Simulation summary

Crystal & Space group & Functional & Remark & Theoretical band gap [eV] & experimental value \\
\hline
Ir$_{2}$Hf & I4$_{1}$/amd & r2SCAN+rVV10 & - & 0.0 & - \\
ZnHgMg$_{2}$S$_{4}$ & I$\bar{4}$2m & G0W0 with spin-orbit coupling & - & 3.3 & - \\
InAsTe3 & R3m & hybrid DFT (HSE06) & - & 0.4 & - \\
AuCa$_{3}$ & Pnma & r2SCAN+rVV10 & - & 0.0 & - \\
Al$_{2}$Mg$_{2}$Te$_{5}$ & P$\bar{3}$m1 & r2SCAN+rVV10 & - & 1.1 & - \\
CdO (cadmium(II) oxide) & Pm$\bar{3}$m & PBE0 & - & 0.3 & CdO (Fm-3m): optical gap = 2.5 eV (direct) \\
Al$_{3}$Ho$_{4}$Li & I4/mmm & DFT (r2SCAN) & 4f levels left out & 0.0 & - \\
Bi$_{2}$TeSe$_{2}$ & R3m & HSE06+D3 & - & 0.5 & Bi2TeSe2 (alloy, R-3m): band gap = 0.25 eV (ARPES at 10-80 K) \\